Calculated properties

Crystal  Symmetry  experimental value  Theory  Remark  Calculated band gap [eV]
Ba2CrSbO6  P6_3/mmc  -  DFT-r2SCAN  -  0.67
ScInS3  Cmc21  -  DD-r2SCANH with spin-orbit coupling  -  3.20
sodium gallate  Pbca  -  DFT-HSE06  -  4.60
scandium arsenate  P2/c  -  DFT-HSE06  -  4.67
CdGa4Sb4Se  R3m  -  HSE06+D3  -  0.95
LaAg5Cd7  Imm2  -  DFT-r2SCAN  -  0.00
SrCu2GeSe4  Ama2  -  DFT-HSE06  -  1.81
Sb4Te3Se3  R3m  Sb2Se1.5Te1.5 (alloy): optical gap 0.09 eV (optical properties)  rev-vdW-DF2  -  0.12
Ho2GaSe  Cmcm  -  DFT-r2SCAN  4f levels left out  0.00
SrNbO4  P-1  -  r2SCAN+rVV10  -  3.49
Zn2Sb2O7  C2/c  -  DFT-r2SCAN  -  2.17
Lu4MnS7  Cm  -  DFT-HSE06  -  1.83
Cd31MoO16Te16  C2  -  DFT-HSE06  -  0.00
Ho5InTe4  I4/m  -  DFT-HSE06  4f levels left out  0.00
Cu3AsTe4  I-42m  -  DFT-HSE06  -  0.00
ErNiGeH  P-3m1  -  DFT-r2SCAN  4f levels left out  0.00
Cu2MgSiSeS3  Cm  -  DFT-HSE06  -  2.71
Cu2InBS4  I-4  -  r2SCANh  -  2.33
Nb3Cu2  I4/mmm  -  DFT-r2SCAN  -  0.00
MgTeO4  P2/c  -  DFT-HSE06  -  3.62
Zn5Te4S  Imm2  -  DFT-HSE06  -  1.97
Cu2MgSnTe4  I-4  -  DFT-HSE06  -  0.71
Sc5SbTe4  I4/m  -  DFT-HSE06  -  0.00
Zn2OS  I-42d  ZnO0.5S0.5 (alloy): band gap 2.6 eV (film)  DD-r2SCANH with spin-orbit coupling  -  3.14
Li2CeN2  P-3m1  -  DFT-HSE06  -  2.76
ilmenite CdTiO3  R-3  CdTiO3 (R-3): band gap 4.0 eV (film, 151.04 nm, UV-Vis transmission)  DD-r2SCANH with spin-orbit coupling  -  5.23
AgGa2AsSe2  I-4m2  -  DFT-HSE06  -  0.87
B19 MoIr  Pmma  band gap 0 eV (a metal, no gap)  DFT (LDA)  -  0.00
Li2MgGeTe4  I-4  -  DFT-r2SCAN  -  1.44
Ag4Zn3Al2  P-1  -  BEEF-vdW  -  0.00
In3AlAs4  P-43m  -  evGW0  -  1.16
TiSnO4  Cmmm  -  r2SCAN+rVV10  -  2.21